Computed values

| formula | space group | system | theory | remark | result | experiment |
|---|---|---|---|---|---|---|
| SnO | Pmn21 | -2% biaxial strain in the (010) plane | r2SCAN+rVV10 | - | d_max from Sn to its first coordination shell 2.124 angstrom; (010) out-of-plane strain 0.610 % | - |
| In2SSe | P3m1 | P3m1 atomic arrangement with 17% mixed pairs | PBE+D3 | - | computed bandgap 0.53 eV | - |
| GaP (gallium phosphide) | R-3m | (11-20) biaxial strain, ε = -1% | GFN1-xTB (tight binding) | - | volume 23.3 A^3/atom | unstrained GaP (F-43m): volume 20.24 Å³/atom (diffraction) |
| Co2Pt3Si10 | I4/mmm | - | PBEsol | - | N(E) within ~0.4 eV of E_F 0.182 states/eV per atom | - |
| 4H hexagonal silver | - | sheared by +2.25% between the [1-100] and [0001] axes | EAM (force field) | - | E(ε) − E(0) 0.633 meV atom⁻¹; shear stress σ_s 0.523 GPa | - |
| TiSi2O6 | C2 | -2% biaxial strain in the (001) plane | PBE | doubtful | electron effective mass 6.35 m_0 | - |
| SSeSn | P-6m2 | fixed WSSe cell | PBE+D3(BJ) | - | average nearest-neighbour interatomic distance 2.697 angstrom; mean distance between the tin site and the 6 closest atoms 2.697 angstrom | - |
| O6SnSr2Ti | I4/m | uniaxial strain ε = +3% along [110] | PBEsol | - | computed E_g (direct) 2.679 eV | - |